First-principles data

Formula  Symmetry  System  Method  Remark  Result  measured
tetragonal SrCu2O2 (strontium copper oxide)  I41/amd  -  rigid-ion Morse (force field)  doubtful: it relaxed to a cell whose proportions differ from the given one's by over 8%  volume 13.7 Å³ per atom  -
monoclinic MnFe7Pd6Ni2 intermetallic  C2  -  hybrid DFT (HSE06)  doubtful: it includes the strain energy of another functional's geometry  formation energy -0.28 eV per atom  -
triclinic Mg2Cd2AsSe2I  P1  -  hybrid DFT (HSE06)  -  calculated band gap 2.07 eV  -
tetragonal MoCo3Si5 (molybdenum cobalt silicide)  I-4m2  neutral cobalt self-interstitial, 36-atom supercell  hybrid DFT (HSE06)  -  density of states within about 0.4 eV of the Fermi level 0.125 states/eV per atom  -
rhombohedral Nb7Ir6 intermetallic  R-3m  neutral nitrogen interstitial, 52-atom supercell  r2SCAN+SOC  -  density of states within about 0.4 eV of the Fermi level 0.758 states/eV per atom  -
BeHg3S4  Amm2  -  DFT (r2SCAN)  -  mean electron effective mass 0.10 electron masses  -
monoclinic Sc3Hf2NbN6 (scandium hafnium niobium nitride)  C2/m  (010) face, 14.1 Å thick film  r2SCAN+D3(BJ)  -  work function 2.85 eV  -
Ruddlesden-Popper Sr2TiO4  I4/mmm  Cu substituting for Ti, 1 in 5  hybrid DFT (HSE06)  -  calculated widest gap near the Fermi level 1.811 eV; calculated gap between filled and empty levels 0.859 eV; net spin moment of the cell 1 μB; largest spin moment on one atom 0.317 μB  undoped Sr2TiO4 (I4/mmm): band gap = 3.5 eV (powder, UV-Vis against BaSO4)
orthorhombic La2Lu4IrTe2 (lanthanum lutetium iridium telluride)  Amm2  -  hybrid DFT (HSE06)  -  bulk modulus 53 GPa  -
zircon-type EuCrO4  -  (110) face, 7.7 Å thick film  HISS  -  net magnetic moment 1.17 μB per atom  -
trigonal Au4Ga3Sb3 (gold gallium antimonide)  P3m1  zinc replacing gold (site 3 of 4), on 1 of 12 sublattice sites  HISS  -  density of states within about 0.4 eV of the Fermi level 0.285 states/eV per atom  -
Pb8Sn2S5Se5  P-1  Ga substituting for Sn, 1 in 4  GAM  -  calculated gap between filled and empty levels 0.000 eV  -
tetragonal ZrV2Ga4 intermetallic  I4/mmm  (101) face, 4.0 Å thick film  DFT (r2SCAN)  -  surface energy 1.56 J/m²  -
Rb2TeO2F4  C2/m  -  DFT-PBEsol  -  bulk modulus 23 GPa  -
tetragonal CsAgCdTe2 (cesium silver cadmium telluride)  I-4m2  (100) face, 6.8 Å thick film  N12-SX  -  calculated smallest direct gap 1.342 eV  -
Au4Ag7Sb  C2/m  neutral Ag vacancy (site 3 of 4), 36-atom cell  DFT (r2SCAN)  -  density of states within about 0.4 eV of the Fermi level 0.256 states/eV per atom  -